Computed values

formula  space group  system  functional  remark  result  lab value
orthorhombic NiSi  Pnma, No. 62  (1 1 1) face  RPBE  on (111), next to Ni  RPBE energy barrier for H$_2$ dissociation from the molecularly adsorbed state 0.23 eV; RPBE energy of the H$_2$ dissociation transition state relative to the gas-phase molecule and clean surface -0.12 eV  -
hexagonal NaMo$_3$Te$_3$  P6$_3$/m, No. 176  -  r2SCAN+rVV10  -  formation enthalpy -0.49 eV/atom  -
orthorhombic BaLaCuTe$_3$  Cmcm, No. 63  -  the study of doping limits (r2SCAN, against HSE06's band edges)  -  upper limit of the Fermi level under n-type doping, measured down from the CBM 0.32 eV; p-type pinning level E$_{pin}$ − E$_{VBM}$ 0.14 eV  -
monoclinic CuCdGaTe$_3$  Cm, No. 8  (1 1 2) face  DFT-r2SCAN  -  specific surface energy 0.32 J/m²  -
trigonal Rh$_2$Pd$_{13}$  P$\bar{3}$m1, No. 164  -  DFT-PBEsol  -  K$_0$ 216 GPa  -
tetragonal LiSc$_4$Pt$_3$  I4/mmm, No. 139  (1 0 0) face  DFT-r2SCAN  -  specific surface energy 1.38 J/m²  -
ZrPdSn  F-43m  -  r2SCANh  -  total magnetic moment per atom 0.00 μ_B/atom  -
tetragonal Pr$_2$NiGa$_{12}$  P4/nbm, No. 125  -  DFT-r2SCAN  4f levels left out  calculated energy gap 0.00 eV  -
trigonal Si$_3$TeS$_2$  P3m1, No. 156  -  DFT-HSE06  -  calculated minimum direct band gap 0.19 eV  -
orthorhombic Ca$_4$NiGa$_3$  Pmm2, No. 25  -  r2SCAN+rVV10  -  elongation of the crystal's equilibrium form 1.16; equilibrium morphology flatness 1.32; fraction of the Wulff shape covered by the predominant {hkl} family 35 %; average surface energy γ$_{avg}$ of the Wulff particle 0.819 J/m²; energy of formation of a 5 nm nanocrystal -0.242 eV/atom; sphericity of the Wulff shape 0.90  -
tetragonal NiFe$_2$O$_4$  P4$_1$22, No. 91  element: O  r2SCAN+U  -  surface V_O formation energy 1.70 eV  -
monoclinic Ba$_2$Mn$_2$As$_2$O  C2/m, No. 12  (0 0 1) face  DFT-r2SCAN  -  ionization potential (IP) 2.79 eV  -
chalcopyrite CuGaS$_2$  -  -  DFT-r2SCAN  -  mass density 4.41 g/cm^3; decomposition energy ΔE$_d$ (compound minus competing phases) -69 meV/atom; cohesive energy per atom 3.86 eV/atom  density 4.45 g/cm³ (single crystal)
triclinic Y$_3$Ru(PO$_4$)$_4$  P1, No. 1  -  HSEsol  -  calculated minimum direct band gap 3.10 eV; mass density 4.74 g/cm^3; decomposition energy ΔE$_d$ (compound minus competing phases) 111 meV/atom  -
monoclinic La$_{11}$Au$_{12}$GaBi$_{16}$  P2, No. 3  -  HSEsol  -  mass density 11.35 g/cm^3; decomposition energy ΔE$_d$ (compound minus competing phases) 42 meV/atom  -
rhombohedral Cd$_4$ZnO$_5$  R3m, No. 160  O self-interstitial (O$_\text{i}$)  DFT-r2SCAN  -  volume occupied by a single inserted O atom 10.7 Å^3; change in total magnetic moment of the cell on adding one O atom 0.00 Bohr magnetons  -
rhombohedral Ba$_4$IrO$_6$  R$\bar{3}$c, No. 167  -  r2SCAN+rVV10  -  K$_0$ 93 GPa  -
trigonal LiCeCu$_2$P$_2$  P$\bar{3}$m1, No. 164  -  DFT-r2SCAN  -  calculated energy gap 0.00 eV  -
PrAg2Al3  P6/mmm, hexagonal  -  DFT-r2SCAN  -  atomic volume 19.4 Å3/atom  -
OsSi7O16  P1  -  DFT-r2SCAN  -  total magnetic moment per atom 0.00 μ_B/atom  -
orthorhombic LaPt$_5$Ge$_2$  Immm, No. 71  (1 2 1) face  DFT-r2SCAN  -  vacuum work function 4.41 eV  -
trigonal BaAg$_2$MnV$_2$O$_8$  P$\bar{3}$, No. 147  -  r2SCAN+U  -  formation enthalpy -2.14 eV/atom  -
cubic Sc$_3$MgN  Pm$\bar{3}$m, No. 221  (2 1 0) face  DFT-r2SCAN  -  vacuum work function 3.01 eV  -
orthorhombic Na$_2$HPO$_3$·5H$_2$O  Pmn2$_1$, No. 31  -  GW (G0W0 from r2SCAN)  -  calculated energy gap 9.01 eV  -
cubic CoSb$_3$  Im$\bar{3}$, No. 204  non-spin-polarized  r2SCAN+rVV10  -  atomic volume 22.9 Å3/atom  CoSb3 (Im-3): volume 23.69 Å³/atom (diffraction)
CaMgSiO$_4$ olivine  -  -  DFT-r2SCAN  -  mass density 3.06 g/cm^3; decomposition energy ΔE$_d$ (compound minus competing phases) -14 meV/atom; cohesive energy per atom 6.05 eV/atom  density 3.046 g/cm³ (monticellite, 298 K)
Ti3Ag2  I4/mmm  (001) surface  DFT-r2SCAN  -  specific surface energy 1.37 J/m²  -
rhombohedral BaGa$_2$I$_6$  R3, No. 146  -  DFT-HSE06  -  calculated energy gap 3.46 eV  -
Mg2ZnS3  Cmc21  -  DFT-r2SCAN  -  total magnetic moment per atom 0.00 μ_B/atom  -
tetragonal Cd$_2$GeSiAs$_4$  I$\bar{4}$, No. 82  -  r2SCAN+rVV10  -  mass density 5.34 g/cm^3; decomposition energy ΔE$_d$ (compound minus competing phases) 0 meV/atom; cohesive energy per atom 3.13 eV/atom  -
monoclinic Ca$_4$GaNbO$_8$  P2$_1$/c, No. 14  -  DFT-HSE06  -  calculated energy gap 4.97 eV  -
Ca23GaSn4O32  Cm  -  r2SCANh  -  mass density 3.82 g/cm^3; decomposition energy ΔE$_d$ (compound minus competing phases) 56 meV/atom  -